Calculated properties

| formula | space group | case | functional | remark | V/N [Å³ per atom] | experiment |
|---|---|---|---|---|---|---|
| tetragonal Ir3Pd5 | P4/mmm, tetragonal | - | r2SCAN-L | - | 14.9 | - |
| BaSbO3 | C2/m | - | SevenNet-l3i5 (machine-learned potential) | - | 15.8 | - |
| orthorhombic PbSiCSn | Pmm2, orthorhombic | - | PET-OMat-S (machine-learned potential) | - | 22.4 | - |
| rhombohedral RbPrS2 | R-3m, rhombohedral | +1.5% biaxial strain in the (0001) plane | DFT (PBEsol) | doubtful: the cell may not be fully relaxed | 28.7 | unstrained RbPrS2 (R-3m): volume = 29.44 Å³/atom (293 K, diffraction) |